Calculated properties

r2SCAN+U run on Fe3TiO6 (P1) finished: volume = 10.4 Å³ per atom
r2SCAN+rVV10 run on MgNiO2 (P4/mmm) finished: volume = 9.0 Å³ per atom
r2SCAN+rVV10 run on potassium manganese bromide K₂MnBr₆ (I4/m, No. 87) finished: volume = 29.0 Å³ per atom
r2SCAN+rVV10 run on CoSeBr2 (Fdd2) finished: volume = 23.7 Å³ per atom
r2SCAN+rVV10 run on cesium oxide Cs₂O (Pnma, No. 62) finished: volume = 32.3 Å³ per atom; vs expt.: Cs2O (R-3m): volume 33.10 Å³/atom (diffraction)
PBE run on rubidium gold telluride RbAuTe (Pmma, No. 51) finished: volume = 38.8 Å³ per atom; vs expt.: volume 36.20 Å³/atom (diffraction)
HSEsol run on rubidium cadmium phosphide RbCdP (P-6m2, No. 187) finished: volume = 29.4 Å³ per atom
r2SCAN+U run on lanthanum manganese aluminum oxide La₂MnAlO₆ (C2/m, No. 12) finished: volume = 11.6 Å³ per atom
r2SCAN run on La-Ni-Cu compound LaNi₄Cu (P6/mmm, No. 191) finished: volume = 14.2 Å³ per atom
PBE run on lithium aluminum selenide LiAlSe₂ (I-42d, No. 122) finished: volume = 23.7 Å³ per atom
r2SCAN run on Cs₂TlAsBr₆ (Fm-3m, No. 225) finished: volume = 38.0 Å³ per atom
r2SCAN+U run on lithium nickel fluoride LiNiF₄ (P1, No. 1) finished: volume = 9.8 Å³ per atom
r2SCAN+rVV10 run on LiH₅TeO₆ (P1, No. 1) finished: volume = 8.8 Å³ per atom
r2SCAN+rVV10 run on thallium arsenide TlAs (C2/m, No. 12) finished: volume = 27.2 Å³ per atom
r2SCAN+rVV10 run on K-Cd-Bi compound K₄CdBi₂ (R-3m, No. 166) finished: volume = 45.8 Å³ per atom
PBE0 run on BaC₄O₄ (I4/mcm, No. 140) finished: volume = 14.1 Å³ per atom; vs expt.: volume 13.94 Å³/atom (diffraction)
r2SCAN+rVV10 run on IO₂ (P2₁/c, No. 14) finished: volume = 16.8 Å³ per atom; vs expt.: volume 16.22 Å³/atom (298 K, diffraction)
PBE0 run on ZrF4 (I4/mmm) finished: volume = 14.2 Å³ per atom; vs expt.: ZrF4 (P42/m): volume 12.04 Å³/atom (293 K, diffraction)
rev-vdW-DF2 run on Y₂SeBr₃ (Imm2, No. 44) finished: volume = 29.9 Å³ per atom
r2SCAN+rVV10 run on CsKSr2Cl6 (Pmc21) finished: volume = 32.8 Å³ per atom
r2SCAN+U run on potassium titanium fluoride KTiF₄ (P4/mmm, No. 123) finished: volume = 16.8 Å³ per atom
r2SCAN+U run on calcium cobalt oxide Ca₃Co₂O₆ (Cc, No. 9) finished: volume = 12.6 Å³ per atom
PBE run on Cs3PdAu (Pnma) finished: volume = 53.9 Å³ per atom
r2SCAN run on yttrium magnesium boride YMgB₈ (Pmc2₁, No. 26) finished: volume = 9.9 Å³ per atom